Calculated properties

According to SevenNet-l3i5 (machine-learned potential), scandium mononitride [P63/mmc] has a Voigt–Reuss–Hill shear modulus of 112.4 GPa, an E_Hill of 282.4 GPa, a total energy with respect to the NaCl-type structure of 313.1 meV/atom, a Hill-averaged Poisson ratio of 0.257, a longitudinal wave velocity of the polycrystalline aggregate of 9.092 km/s and a transverse acoustic velocity v_T in polycrystalline form of 5.202 km/s. According to PET-MAD-S 1.6 (machine-learned potential), CdHgZnS3 [P3m1] has a Voigt–Reuss–Hill shear modulus of 18.31 GPa, an E_Hill of 50.01 GPa, an elastic stiffness c11 of 87.04 GPa, an elastic stiffness c12 of 46.82 GPa, an elastic stiffness c13 of 44.96 GPa and an elastic stiffness c33 of 112.2 GPa. At the SevenNet-l3i5 (machine-learned potential) level, yttrium niobate [Cmmm] shows a Voigt–Reuss–Hill shear modulus of 68.60 GPa and an E_Hill of 180.8 GPa. At the PET-OMat-S+D3(BJ) (machine-learned potential) level, SnGeSSe3 [P3m1] shows a Voigt–Reuss–Hill shear modulus of 19.44 GPa, an E_Hill of 50.56 GPa, an elastic stiffness c11 of 112.0 GPa, an elastic stiffness c12 of 43.97 GPa, an elastic stiffness c13 of 16.46 GPa and an elastic stiffness c33 of 47.86 GPa. According to PET-MAD-S 1.6 (machine-learned potential), GaBP2 [P-4m2] has a Voigt–Reuss–Hill shear modulus of 85.08 GPa, an E_Hill of 205.6 GPa, an elastic stiffness c11 of 234.5 GPa, an elastic stiffness c12 of 36.36 GPa, an elastic stiffness c13 of 71.58 GPa and an elastic stiffness c33 of 232.3 GPa. According to MACE-MPA-0 (machine-learned potential), Sr2AlNbO6 [P4/mmm] has a Voigt–Reuss–Hill shear modulus of 97.29 GPa, an E_Hill of 242.2 GPa, an elastic stiffness c11 of 316.9 GPa, an elastic stiffness c12 of 93.99 GPa, an elastic stiffness c13 of 95.06 GPa and an elastic stiffness c33 of 235.2 GPa. At the PBE level, BaSrF4 [P4/mmm] shows a Voigt–Reuss–Hill shear modulus of 26.82 GPa, an E_Hill of 69.78 GPa, an elastic stiffness c11 of 92.08 GPa, an elastic stiffness c12 of 41.87 GPa and an elastic stiffness c13 of 38.69 GPa. According to SevenNet-l3i5+D3(BJ) (machine-learned potential), In4PAs2Sb [Amm2] has a Voigt–Reuss–Hill shear modulus of 19.27 GPa, an E_Hill of 51.17 GPa, a Hill-averaged Poisson ratio of 0.328, an empirically estimated Vickers hardness of 2.910 GPa, a longitudinal wave velocity of the polycrystalline aggregate of 3.734 km/s and a transverse acoustic velocity v_T in polycrystalline form of 1.891 km/s. According to PET-OMAD-S (machine-learned potential), HgGaAlTe4 [I-4] has a Voigt–Reuss–Hill shear modulus of 16.53 GPa, an E_Hill of 41.55 GPa, an elastic stiffness c11 of 40.04 GPa, an elastic stiffness c12 of 17.61 GPa, an elastic stiffness c13 of 24.26 GPa and an elastic stiffness c33 of 47.77 GPa. According to vdW-DF-C09, zinc-blende ZnO has a Voigt–Reuss–Hill shear modulus of 23.46 GPa, an E_Hill of 66.87 GPa, an elastic stiffness c12 of 144.9 GPa, an elastic stiffness c44 of 50.88 GPa and a Hill-averaged Poisson ratio of 0.425. Experiment gives ZnO (P63mc) a shear modulus of 45.5 GPa (298 K, isotropic average from single-crystal elastic constants), a Young's modulus of 119 GPa (ceramic, 298 K, 0.5% porosity) and a Poisson's ratio of 0.358 (single crystal). At the MACE-MPA-0 (machine-learned potential) level, TaNbP2 [Imm2] shows a Voigt–Reuss–Hill shear modulus of 122.3 GPa, an E_Hill of 306.5 GPa, a Hill-averaged Poisson ratio of 0.253, a longitudinal wave velocity of the polycrystalline aggregate of 6.412 km/s, a transverse acoustic velocity v_T in polycrystalline form of 3.687 km/s and a Debye temperature from elastic constants of 489.0 K. According to PET-MAD-S 1.6 (machine-learned potential), CaCd2P2 [P-3m1] has a Voigt–Reuss–Hill shear modulus of 34.75 GPa, an E_Hill of 87.06 GPa, an elastic stiffness c11 of 115.9 GPa, an elastic stiffness c12 of 39.69 GPa, an elastic stiffness c13 of 31.34 GPa and an elastic stiffness c33 of 95.40 GPa. At the rigid-ion Morse (force field) level, SrCaO2 [Pnma] shows a Voigt–Reuss–Hill shear modulus of 32.66 GPa, an E_Hill of 86.42 GPa, an E − E(P-6m2) of -7.52 meV/atom, a Hill-averaged Poisson ratio of 0.323, a longitudinal wave velocity of the polycrystalline aggregate of 5.478 km/s and a transverse acoustic velocity v_T in polycrystalline form of 2.801 km/s. According to rigid-ion Morse (force field), SiGeO4 [Cmmm] has a Voigt–Reuss–Hill shear modulus of 150.4 GPa and an E_Hill of 385.6 GPa. At the PET-OMat-S (machine-learned potential) level, CdNiSi2O6 [C2/c] shows a Voigt–Reuss–Hill shear modulus of 52.76 GPa, an E_Hill of 133.8 GPa, a Hill-averaged Poisson ratio of 0.268, a longitudinal wave velocity of the polycrystalline aggregate of 5.982 km/s, a transverse acoustic velocity v_T in polycrystalline form of 3.366 km/s and a Debye temperature from elastic constants of 493.6 K. At the PBE level, Ba2PbSnO6 [Fm-3m] (remark: doubtful) shows a Voigt–Reuss–Hill shear modulus of 72.97 GPa, an E_Hill of 180.3 GPa, an elastic stiffness c11 of 219.3 GPa, an elastic stiffness c12 of 61.01 GPa, an elastic stiffness c44 of 69.10 GPa and a Hill-averaged Poisson ratio of 0.236. At the PBE level, tetragonal rutile stannic oxide shows a Voigt–Reuss–Hill shear modulus of 84.36 GPa, an E_Hill of 217.7 GPa, an elastic stiffness c11 of 210.8 GPa, an elastic stiffness c12 of 142.1 GPa and an elastic stiffness c13 of 128.5 GPa. Experimentally, it has a shear modulus of 98 GPa (polycrystal, 293 K), a Young's modulus of 262 GPa (single crystal, Voigt-Reuss-Hill average of ultrasonic elastic constants), a C11 of 261.7 GPa (single crystal), a C12 of 177.2 GPa (single crystal) and a C13 of 155.5 GPa (cassiterite (rutile structure), 298 K). According to PBEsol, wurtzite indium(III) arsenide has a Voigt–Reuss–Hill shear modulus of 25.31 GPa, an E_Hill of 65.92 GPa, an elastic stiffness c11 of 92.19 GPa, an elastic stiffness c12 of 42.18 GPa, an elastic stiffness c13 of 30.87 GPa and an elastic stiffness c33 of 108.0 GPa. As measured, InAs (F-43m) has a shear modulus of 28 GPa and a Young's modulus of 74 GPa. At the MACE-MPA-0 (machine-learned potential) level, W4AlC3 [P63/mmc] shows a Voigt–Reuss–Hill shear modulus of 105.6 GPa, an E_Hill of 280.6 GPa, an elastic stiffness c11 of 402.2 GPa, an elastic stiffness c12 of 206.7 GPa, an elastic stiffness c13 of 213.5 GPa and an elastic stiffness c33 of 383.2 GPa. At the SevenNet-0 (machine-learned potential) level, EuCa [P4/mmm] (remark: not the ground state) shows a Voigt–Reuss–Hill shear modulus of 7.07 GPa, an E_Hill of 18.52 GPa, an elastic stiffness c11 of 27.00 GPa, an elastic stiffness c12 of 7.95 GPa, an elastic stiffness c13 of 13.65 GPa and an elastic stiffness c33 of 22.48 GPa. According to GFN1-xTB (tight binding), hexagonal diamond silicon [P63/mmc] has a Voigt–Reuss–Hill shear modulus of 44.64 GPa, an E_Hill of 113.5 GPa, an elastic stiffness c11 of 150.3 GPa, an elastic stiffness c12 of 53.74 GPa, an elastic stiffness c13 of 41.78 GPa and an elastic stiffness c33 of 170.9 GPa. Experiment gives Si (Fd-3m) a shear modulus of 64.1 GPa and a Young's modulus of 163 GPa. At the SevenNet-0 (machine-learned potential) level, VMo2NiSi2 [Pmma] shows a Voigt–Reuss–Hill shear modulus of 55.83 GPa, an E_Hill of 153.3 GPa, a Hill-averaged Poisson ratio of 0.373, a longitudinal wave velocity of the polycrystalline aggregate of 6.150 km/s, a transverse acoustic velocity v_T in polycrystalline form of 2.764 km/s and a Debye temperature from elastic constants of 389.4 K. According to EAM (force field), Pd3Fe [C2/m] has a Voigt–Reuss–Hill shear modulus of 55.65 GPa, an E_Hill of 152.5 GPa, a Hill-averaged Poisson ratio of 0.370, a longitudinal wave velocity of the polycrystalline aggregate of 4.919 km/s, a transverse acoustic velocity v_T in polycrystalline form of 2.236 km/s and a Debye temperature from elastic constants of 311.5 K. According to SevenNet-0 (machine-learned potential), HfNb2CN2 [P3m1] has a Voigt–Reuss–Hill shear modulus of 96.75 GPa, an E_Hill of 263.1 GPa, an elastic stiffness c11 of 422.9 GPa, an elastic stiffness c12 of 232.4 GPa, an elastic stiffness c13 of 268.7 GPa and an elastic stiffness c33 of 429.7 GPa. At the PET-OMAD-S (machine-learned potential) level, Al2PAs [R3m] shows a Voigt–Reuss–Hill shear modulus of 38.53 GPa, an E_Hill of 98.83 GPa, an elastic stiffness c11 of 136.4 GPa, an elastic stiffness c12 of 51.09 GPa, an elastic stiffness c13 of 41.27 GPa and an elastic stiffness c33 of 141.9 GPa. According to PET-MAD-S 1.6 (machine-learned potential), titanium monophosphide [Fm-3m] has a Voigt–Reuss–Hill shear modulus of 74.96 GPa, an E_Hill of 187.6 GPa, an elastic stiffness c11 of 314.8 GPa, an elastic stiffness c12 of 31.30 GPa, an elastic stiffness c44 of 47.51 GPa and a Hill-averaged Poisson ratio of 0.251. According to PET-MAD-S 1.6 (machine-learned potential), Pb3GeSe4 [Pm-3m] (on the lattice of Ba3GeSe4) has a Voigt–Reuss–Hill shear modulus of 16.75 GPa, an E_Hill of 40.47 GPa, an elastic stiffness c11 of 49.09 GPa, an elastic stiffness c12 of 10.16 GPa, an elastic stiffness c44 of 15.14 GPa and a Hill-averaged Poisson ratio of 0.208. At the LDA level, galena (PbS) [Fm-3m] shows a Voigt–Reuss–Hill shear modulus of 34.45 GPa, an E_Hill of 87.63 GPa, an elastic stiffness c11 of 163.5 GPa, an elastic stiffness c12 of 14.20 GPa, an elastic stiffness c44 of 19.31 GPa and a Hill-averaged Poisson ratio of 0.272. Experimentally, PbS (Fm-3m) has a shear modulus of 32.6 GPa (galena, 293 K), a Young's modulus of 71.5 GPa (galena), a C11 of 127 GPa (galena, single crystal, 298 K), a C12 of 29.8 GPa (cubic), a C44 of 25 GPa (single crystal) and a Poisson's ratio of 0.267 (treated as isotropic solid). According to MACE-MPA-0 (machine-learned potential), Se [Pm-3m] has a Voigt–Reuss–Hill shear modulus of 14.36 GPa, an E_Hill of 40.26 GPa, an elastic stiffness c11 of 96.56 GPa, an elastic stiffness c12 of 53.73 GPa, an elastic stiffness c44 of 10.94 GPa and a Hill-averaged Poisson ratio of 0.401. In experiments on Se (amorphous), the shear modulus is 3.76 GPa (ultrasonic sound velocity), the Young's modulus is 10 GPa and the Poisson's ratio is 0.322 (293 K). According to PET-OMat-S (machine-learned potential), Pd3Al7 [Im-3m] has a Voigt–Reuss–Hill shear modulus of 41.29 GPa, an E_Hill of 110.0 GPa, an elastic stiffness c11 of 183.2 GPa, an elastic stiffness c12 of 71.99 GPa, an elastic stiffness c44 of 33.78 GPa and a Hill-averaged Poisson ratio of 0.332. According to r2SCAN, double perovskite MgBa2TeO6 has a Voigt–Reuss–Hill shear modulus of 79.93 GPa, an E_Hill of 197.9 GPa, an elastic stiffness c11 of 199.9 GPa, an elastic stiffness c12 of 89.09 GPa and an elastic stiffness c44 of 102.2 GPa. At the SevenNet-l3i5 (machine-learned potential) level, rock-salt lutetium monosulfide shows a Voigt–Reuss–Hill shear modulus of 29.74 GPa, an E_Hill of 81.08 GPa, an elastic stiffness c11 of 196.1 GPa, an elastic stiffness c12 of 49.92 GPa, an elastic stiffness c44 of 14.61 GPa and a Hill-averaged Poisson ratio of 0.363.